DFT results

compound & symmetry & system & measured & method & result \\
\hline
Na8Al3InPb4 & P-6m2 & - & - & PET-MAD-S 1.6 (machine-learned potential) & lowest optical phonon at the zone centre (negative if imaginary) -43.29 cm⁻¹ \\
4H diamond (C) & No. 194 & - & - & LDA & lowest optical phonon at the zone centre (negative if imaginary) 391.6 cm⁻¹ \\
V$_4$C$_3$N & No. 221 & - & - & GFN1-xTB (tight binding) & lowest optical phonon at the zone centre (negative if imaginary) 181.9 cm⁻¹ \\
NaYAsBr & R3m & at 8 GPa & - & PET-OMAD-S (machine-learned potential) & lowest optical phonon at the zone centre (negative if imaginary) 116.5 cm⁻¹ \\
tetragonal rutile SnO$_2$ & - & - & - & PBEsol & lowest optical phonon at the zone centre (negative if imaginary) 103.3 cm⁻¹ \\
Mg$_2$Zn$_4$S$_5$Se & No. 156 & - & - & PET-OMat-S (machine-learned potential) & lowest optical phonon at the zone centre (negative if imaginary) 36.14 cm⁻¹ \\
Sr2HfSnO6 & I4/m & - & - & SevenNet-0 (machine-learned potential) & lowest optical phonon at the zone centre (negative if imaginary) -79.95 cm⁻¹ \\
CaF2-type NiSi$_2$ & - & at 12 GPa & - & GFN1-xTB (tight binding) & lowest optical phonon at the zone centre (negative if imaginary) 230.7 cm⁻¹ \\
3R-MoS$_2$ & No. 160 & -0.5% biaxial strain in the (0001) plane & unstrained MoS2 (2H, P63/mmc): electronic permittivity 15.2 (in the basal plane, infrared reflectivity); unstrained MoS2 (3-layer polytype, R3m): refractive index 4.6 (at 760 nm, in the basal plane, s-SNOM imaging of waveguide modes) & PBE+D3(BJ) & lowest optical phonon at the zone centre (negative if imaginary) 287.5 cm⁻¹; mean electronic relative permittivity 12.97; long-wavelength refractive index (mean over directions) 3.601 \\
Cs$_2$O & No. 166 & - & - & PBE & lowest optical phonon at the zone centre (negative if imaginary) 46.84 cm⁻¹ \\
trigonal aluminium chloride & P321 & - & - & PBE & lowest optical phonon at the zone centre (negative if imaginary) 41.55 cm⁻¹; mean electronic relative permittivity 3.676 \\
ordered Ga$_{0.5}$Al$_{0.5}$P & No. 160 & +3.6% biaxial strain in the (0001) plane & - & PBEsol & lowest optical phonon at the zone centre (negative if imaginary) 91.78 cm⁻¹ \\
AuInTeSe & No. 160 & - & - & PET-OMAD-S (machine-learned potential) & lowest optical phonon at the zone centre (negative if imaginary) 46.18 cm⁻¹ \\
LiSbF4 & R-3m & - & - & SevenNet-0 (machine-learned potential) & lowest optical phonon at the zone centre (negative if imaginary) -173.4 cm⁻¹ \\
ScHfCu$_2$ & No. 123 & - & - & PBEsol & lowest optical phonon at the zone centre (negative if imaginary) 108.4 cm⁻¹ \\
TiSnS$_4$ & No. 164 & +1.6% biaxial strain in the (0001) plane & - & PET-MAD-S 1.6+D3(BJ) (machine-learned potential) & lowest optical phonon at the zone centre (negative if imaginary) 33.01 cm⁻¹ \\
hexagonal CdSe & - & +2.25% shear strain between [11-20] and [1-100] & - & LDA & lowest optical phonon at the zone centre (negative if imaginary) 32.90 cm⁻¹ \\
Cu2O & Pn-3m & +4.5% uniaxial strain along [110] & - & PBE & lowest optical phonon at the zone centre (negative if imaginary) 54.97 cm⁻¹ \\
MgO & - & +2.4% biaxial strain in the (001) plane & unstrained MgO (Fm-3m): electronic permittivity 3.01 (295 K, from oscillator fit to reflectance, infrared reflectance); unstrained MgO (periclase, Fm-3m): refractive index 1.74 (visible light) & PBEsol & lowest optical phonon at the zone centre (negative if imaginary) 318.2 cm⁻¹; mean electronic relative permittivity 3.209; long-wavelength refractive index (mean over directions) 1.791; birefringence (extraordinary less ordinary index) -0.025 \\
wurtzite AlAs & No. 186 & - & AlAs (zinc-blende, F-43m): electronic permittivity 8.2; AlAs (zincblende, F-43m): refractive index 3.2 (298 K) & LDA & lowest optical phonon at the zone centre (negative if imaginary) 67.85 cm⁻¹; mean electronic relative permittivity 9.471; long-wavelength refractive index (mean over directions) 3.078 \\
In3GaAs4 & R3m & -0.8% biaxial strain in the (0001) plane & - & PBEsol & lowest optical phonon at the zone centre (negative if imaginary) 35.08 cm⁻¹ \\
ordered Cd$_{0.5}$Hg$_{0.5}$Te & No. 115 & +1% uniaxial strain along [100] & - & PET-MAD-S 1.6 (machine-learned potential) & lowest optical phonon at the zone centre (negative if imaginary) 23.32 cm⁻¹ \\
Al3V3N8 & P-6 & - & - & PET-OMat-S (machine-learned potential) & lowest optical phonon at the zone centre (negative if imaginary) 82.58 cm⁻¹ \\
ordered In$_{0.5}$Al$_{0.5}$P$_{0.5}$Sb$_{0.5}$ & No. 160 & on the lattice of InAlAsSb & - & PBEsol & lowest optical phonon at the zone centre (negative if imaginary) 54.07 cm⁻¹ \\
Hf2GeSiSe2 & P-4m2 & - & - & PBEsol & lowest optical phonon at the zone centre (negative if imaginary) 92.45 cm⁻¹ \\
Hf$_2$S & No. 194 & at 4 GPa & - & PBE & lowest optical phonon at the zone centre (negative if imaginary) 77.62 cm⁻¹ \\
InGaO$_3$ & No. 161 & +3% uniaxial strain along [0001] & - & PBEsol & lowest optical phonon at the zone centre (negative if imaginary) 128.9 cm⁻¹ \\
half-Heusler GdPtSb & - & - & - & PBEsol & lowest optical phonon at the zone centre (negative if imaginary) 122.1 cm⁻¹ \\
ZnCd5Se5Te & Cm & - & - & PET-MAD-S 1.6 (machine-learned potential) & lowest optical phonon at the zone centre (negative if imaginary) 31.92 cm⁻¹ \\
InAgP$_2$O$_6$ & No. 5 & - & - & MACE-MPA-0+D3(BJ) (machine-learned potential) & lowest optical phonon at the zone centre (negative if imaginary) -56.95 cm⁻¹ \\
MgSnN$_2$ & No. 160 & +1% uniaxial strain along [0001] & - & SevenNet-0+D3(BJ) (machine-learned potential) & lowest optical phonon at the zone centre (negative if imaginary) 129.5 cm⁻¹ \\
ordered Sc$_{0.8}$In$_{0.2}$N & No. 12 & - & - & PET-OMat-S+D3(BJ) (machine-learned potential) & lowest optical phonon at the zone centre (negative if imaginary) 131.7 cm⁻¹ \\